In experiments on unstrained TiSi2 (Fddd), the volume is 14.14 Å³/atom (diffraction). Calculations on C54 titanium disilicide (+2% isotropic strain within the (001) plane) with MACE-MPA-0 (machine-learned potential) yield an average volume per atom of 14.5 Å³/atom. Calculations on B1 magnesium sulphide (5 GPa) with PET-OMAD-S (machine-learned potential) yield a Hill-averaged shear modulus G_H of 65.86 GPa, a Hill Young's modulus E_H of 164.1 GPa, a second-order elastic constant C11 of 205.5 GPa, a second-order elastic constant C12 of 58.35 GPa, a second-order elastic constant C44 of 61.18 GPa and a VRH Poisson's ratio of 0.245. With SevenNet-0 (machine-learned potential), we obtain for V2Ti4CN (P-3m1, no. 164) an enthalpy of formation of -0.61 eV atom⁻¹. Calculations on LiAlSi (F-43m) (at 5 GPa) with HSE yield a calculated E_gap of 0.58 eV. Experimentally, PbS (Fm-3m) has a bulk modulus of 62.8 GPa (rocksalt (B1)). With GGA-PBEsol, we obtain for B1 lead(II) sulfide a bulk modulus B of 60 GPa. With LDA, we obtain for AlGa2P2Sb (P3m1, no. 156) (remark: without LO-TO splitting) an ω_max(Γ) of 426 cm⁻¹. With GGA-PBE, we obtain for lithium carbodiimide (I4/mmm, no. 139) a hole effective mass (harmonic mean over directions) of 1.112 m0. Calculations on AlGaN2 (P3m1, no. 156) (+2.4% isotropic strain within the (0001) plane) with GGA-PBEsol yield a lattice parameter a of 3.224 angstrom, a lattice parameter c of 5.036 angstrom, a volumetric mass density of 4.569 g/cm³, a mean distance to the closest neighbouring atom of 1.928 angstrom, a minimum first-shell distance around Ga of 1.962 angstrom and a d_max from Ga to its first coordination shell of 1.969 angstrom.